Measurements on MgTe (P63mc) find a band gap of 3.49 eV (β, wurtzite, direct).
Task: estimate the G0W0 from r2SCAN, plus r2SCAN's shift by spin-orbit coupling result for wurtzite MgTe (space group P63mc) (on the r2SCAN+rVV10 structure).
Answer: calculated least direct gap 3.88 eV

Experimentally, Pb5S2I6 (C2/m) has an optical gap of 2.0 eV (single crystal, 298 K, approximate value, reflectance).
Task: estimate the DD-r2SCANH with spin-orbit coupling result for monoclinic Pb5S2I6 (space group #12) (on the r2SCAN+rVV10 structure).
Answer: calculated least direct gap 2.31 eV

Q: What does r2SCAN+D4 give for BaAg2SnS4 (space group I222)?
A: The calculated least direct gap is 1.28 eV.

As measured, WSe2 (P63/mmc) has a smallest direct gap of 1.69 eV (as the energy of the A exciton, extrapolated to 0 K, by reflectance contrast spectroscopy, on a flake 20 nm thick).
Q: What does PBE0 give for 2H-WSe2?
A: The calculated least direct gap is 2.64 eV.